Ga3AlO6 (Cm) by HSE06@PBE → calculated smallest direct gap 4.636 eV [lab value: Al0.5Ga1.5O3 (alloy, monoclinic beta, C2/m): band gap = 5.15 eV (film, XPS energy loss onset)]
CrGa4 (No. 229) by DFT (LDA) → density of states within about 0.4 eV of the Fermi level 0.146 states/eV per atom
FeCo6 (No. 63) by DFT-PBEsol → formation energy 0.20 eV per atom
Al4SeS3 (No. 156), on the lattice of Ga4SeS3 by GW (G0W0 from PBE) → calculated band gap 2.03 eV
TiSiO4 (Cmmm), +0.5% biaxial strain in the (010) plane by DFT-PBE (remark: without LO-TO splitting) → highest zone-center phonon frequency 820 cm⁻¹
ZrSn4S10 (P-3m1), -0.8% biaxial strain in the (0001) plane by LDA (VWN) → calculated band gap 0.78 eV
Ba2ZrTiO6 (P4/mmm), +0.8% uniaxial strain along [001] by DFT-PBE → mean transverse strain -0.190 %
ScInAl2As4 (P3m1) by PET-OMAD-S (machine-learned potential) → volume 25.3 Å³ per atom
dimanganese phosphide (No. 189) by DFT-PBE → volume 11.6 Å³ per atom [lab value: volume = 12.26 Å³/atom (diffraction)]
lanthanum scandium oxide (No. 156), at 2 GPa by rSCAN (remark: doubtful) → hole mass (harmonic mean over directions) 1.936 m_e
Al6P5As (No. 6) by WC (remark: doubtful: it includes the strain energy of another functional's geometry) → formation energy -0.58 eV per atom
As2Te3, sheet, +0.75% uniaxial strain along a shortest lattice vector by DFT-PBEsol → energy relative to the unstrained cell 0.225 meV/atom, uniaxial stress, positive in tension 0.306 N/m
W5Ge3Si7 (Fmm2), -2% uniaxial strain along [100] by AM05 → density of states within about 0.4 eV of the Fermi level 0.179 states/eV per atom
Sn2Ge2SSe3 (No. 166), +0.8% biaxial strain in the (0001) plane by PET-MAD-S 1.6 (machine-learned potential) → volume 24.4 Å³ per atom
MgZnW2O8 (No. 3) by DFT-PBEsol → mean electron effective mass 1.71 electron masses
1T-hafnium(IV) selenide, +0.75% biaxial strain in the (0001) plane by r²SCAN+rVV10 → volume 25.5 Å³ per atom
Sc3V3Tl2C2 (No. 115) by DFT (LDA) → density of states within about 0.2 eV of the Fermi level 0.618 states/eV per atom, spin polarisation near the Fermi level -9.79 %, largest spin moment on one atom 1.155 μB
ZnCdV2O7 (No. 12), C2 order with 67% unlike pairs by DFT-PBE → hole mass (harmonic mean over directions) 2.621 m_e, energy relative to the C2 order with 100% unlike pairs -1.230 meV/atom
HfMoN2 (No. 187) by DFT-PBEsol → volume 10.7 Å³ per atom
KSc3VP4 (No. 215) by DFT (r2SCAN) → density of states within about 0.2 eV of the Fermi level 0.835 states/eV per atom
Al2PAs (No. 8) by PET-MAD-S 1.6 (machine-learned potential) (remark: without LO-TO splitting) → highest zone-center phonon frequency 423 cm⁻¹
Ti2NbCN2 (No. 107), on the lattice of Hf2NbCN2 by DFT-PBEsol → resistivity times mean free path, ρλ (along c) 23.72 10⁻¹⁶ Ω m²
Fe3Co2Pd (No. 123), on the lattice of Fe3Co2Ni by PW91 → density of states within about 0.2 eV of the Fermi level 0.970 states/eV per atom, spin polarisation near the Fermi level -72.21 %, largest spin moment on one atom 2.697 μB
RbSe4I (No. 216) by MACE-MPA-0 (machine-learned potential) → volume 52.5 Å³ per atom